DFT results

## hexagonal Ta₂NbN₃ (space group P-6, #174)
DFT (PBEsol) results
formation energy per atom: -1.37 eV/atom

## cubic MgCdAl₄O₈ (space group F-43m, #216)
DFT (PBEsol) results
crystallographic density Dx: 4.385 g cm⁻³
average nearest-neighbor distance: 1.945 angstrom
unit-cell parameter a: 8.264 angstrom
⟨dNN⟩ (Cd site, 4-fold coordination): 2.073 angstrom

## cubic V₃O₄ (space group Fd-3m, #227), biaxially strained by +2.4% in the (001) plane
rev-vdW-DF2 results
calculated E_gap: 0.00 eV

## monoclinic indium monoselenide (space group C2/m, #12)
PET-MAD-S 1.6+D3(BJ) (machine-learned potential) results
atomic volume: 26.9 Å³/atom

## NaCl-type silver chloride
GW (G0W0@LDA) results
calculated E_gap: 2.35 eV
expt.: band gap = 3.2 eV (indirect)

## tetragonal Pb₄As₂O (space group I4/mmm, #139)
DFT (PBEsol) results
remark: without LO-TO splitting
highest phonon wavenumber at q = 0 (without LO–TO splitting): 190 1/cm

## NiCuAl2 (space group R3m), on the lattice of AgCuAl2
DFT (PBE) results
D(E) averaged from about 0.2 eV below to about 0.2 eV above EF: 0.542 states/eV per atom
orientationally averaged unscreened plasma frequency: 5.658 eV
ωp (basal plane): 5.505 eV
Drude plasma energy ħω_p along the c axis: 5.952 eV
orientationally averaged ρλ figure of merit: 10.88 10⁻¹⁶ Ω m²
ab-plane ρ × λ: 10.48 10⁻¹⁶ Ω m²

## β1-trinickel silicide
PET-OMat-S (machine-learned potential) results
atomic volume: 10.7 Å³/atom

## CsSnCl₂Br perovskite (space group P4/mmm, #123), biaxially strained by +2% in the (001) plane
DFT (r2SCAN) results
unit-cell parameter a: 5.680 angstrom
lattice constant c: 5.824 angstrom
crystallographic density Dx: 3.556 g cm⁻³
average nearest-neighbor distance: 3.090 angstrom
shortest bond length from Br to its first coordination sphere: 2.912 angstrom
longest center-to-vertex distance in the Br coordination polyhedron: 2.912 angstrom

## YAlO3 (space group Imma), +1.5% uniaxial strain along [001]
DFT (PBE) results
atomic volume: 10.5 Å³/atom
expt.: unstrained YAlO3 (P63/mmc): volume = 12.34 Å³/atom (diffraction)

## monoclinic Pt₄HfSi₃ (space group Pm, #6)
DFT (PBE) results
D(E) averaged from about 0.2 eV below to about 0.2 eV above EF: 0.357 states/eV per atom

## PaCl4 (space group I41/amd), on the lattice of PaBr4
DFT (PBEsol) results
magnetic moment: 0.20 μB/atom